First-principles data

* Pt6Mn5Ru (C2/m, No. 12): DFT-r2SCAN (remark: not the ground state; doubtful) net magnetic moment μ 1.73 μ_B/atom
* Mn3Co2PtIr2 (Fmm2, No. 42), constrained to the Mn3Co2PtNi2 lattice: DFT-HSE06 calculated energy gap 0.00 eV
* Pb5HgSe6 (C2/m): DFT-PBEsol heat of formation -0.45 eV atom⁻¹
* Bi2FeScO6 (P4/mmm, No. 123), constrained to the Bi2FeAlO6 lattice: DFT (LDA) density of states within about 0.2 eV of the Fermi energy 0.415 states/eV per atom, spin polarization near the Fermi level -78.53 %, largest atomic spin magnetic moment 1.203 μB
* CeOF (P4/nmm, No. 129): vdW-DF2 calculated energy gap 0.00 eV
* ScTaS4 (P2/m), +1.6% biaxial strain in the (100) plane: r2SCAN+D3(BJ) average volume per atom 21.6 Å³ per atom
* CoRh4 (I4/m, No. 87): SCAN net magnetic moment μ 0.69 μ_B/atom
* V4Ru8Ga3Si (Pmmm, No. 47): DFT-r2SCAN maximum first-shell bond length around silicon 2.568 Å
* CdO (Fm-3m, No. 225), +2% biaxial strain in (001), no Poisson relaxation: DFT (LDA) density of states within about 0.2 eV of the Fermi energy 0.240 states/eV per atom, Fermi-surface average of vF 2.245 10⁵ m/s
* TiCoCu (I4mm), at 5 GPa: SevenNet-l3i5 (machine-learned potential) average volume per atom 12.2 Å³ per atom
* Mn2Pd3Ge (P-3m1, No. 164), pressurized to 6 GPa: PBEsol+DMFT maximum dynamically screened moment of a d shell in the paramagnetic state 3.925 μB, largest instantaneous d-electron local moment 4.010 μB
* CdHg5Te6 (P3m1, No. 156): Stillinger-Weber (force field) average volume per atom 33.7 Å³ per atom
* CuZn5Ga4 (R-3m): SevenNet-l3i5 (machine-learned potential) (remark: doubtful: it relaxed to a cell whose proportions differ from the given one's by over 8%) average volume per atom 16.5 Å³ per atom
* Rb2MnBr4 (Fmmm, No. 69): PBEsol+DMFT maximum dynamically screened moment of a d shell in the paramagnetic state 4.853 μB, largest instantaneous d-electron local moment 4.868 μB
* cubic perovskite CsPbBr3: DFT-HSE06 average volume per atom 42.4 Å³ per atom [experiment: volume 40.45 Å³/atom (diffraction)]
* ordered Sn0.75Ge0.25Te (P2/c, No. 13): DFT-r2SCAN average volume per atom 31.3 Å³ per atom